Computed values

With r2SCAN+U, we obtain for Cr2MoO6 [P21212] a theoretical smallest valence-to-conduction band separation at the same k-point of 1.19 eV. Experimentally, LaOBr (P4/nmm) has an optical gap of 5.35 eV (powder, diffuse reflectance edge). With r2SCAN, we obtain for LaOBr [P4/nmm] a theoretical smallest valence-to-conduction band separation at the same k-point of 4.30 eV. With r2SCAN+rVV10, we obtain for NaMg2PBr2 [P-3m1] a theoretical smallest valence-to-conduction band separation at the same k-point of 2.17 eV. With r2SCANh, we obtain for Lu2CdSnO6 [R3] a theoretical smallest valence-to-conduction band separation at the same k-point of 4.23 eV and a calculated density of 8.62 g cm⁻³. Calculations on Ca2ThO4 [Pbam] with HSE06 yield a theoretical smallest valence-to-conduction band separation at the same k-point of 5.38 eV. With HSE06, we obtain for RbAuCl2 [C2/m] a theoretical smallest valence-to-conduction band separation at the same k-point of 5.02 eV. With HSE06, we obtain for VBO4 [I41/amd] a theoretical smallest valence-to-conduction band separation at the same k-point of 2.43 eV. Calculations on AcAgO2 [R-3m] with HSE06 yield a theoretical smallest valence-to-conduction band separation at the same k-point of 4.17 eV. With HSE06, we obtain for YMoBO6 [P21] a theoretical smallest valence-to-conduction band separation at the same k-point of 4.90 eV. Calculations on LaNb2VO6 [Amm2] with r2SCAN yield a theoretical smallest valence-to-conduction band separation at the same k-point of 1.24 eV. With HSE06, we obtain for Ca2BeWN4 [I-4] a theoretical smallest valence-to-conduction band separation at the same k-point of 4.12 eV. With HSE06, we obtain for KBeSbF6 [P21] a theoretical smallest valence-to-conduction band separation at the same k-point of 6.97 eV. Calculations on K2Pd3S6 [C2/m] with HSE06 yield a theoretical smallest valence-to-conduction band separation at the same k-point of 1.97 eV. With HSE06, we obtain for Li3NbO4 [Pmn21] a theoretical smallest valence-to-conduction band separation at the same k-point of 7.11 eV. With HSE06, we obtain for ReCl4 [Fdd2] a theoretical smallest valence-to-conduction band separation at the same k-point of 2.26 eV. Calculations on MnCr2Se4 [Fd-3m] with r2SCAN yield a theoretical smallest valence-to-conduction band separation at the same k-point of 1.06 eV.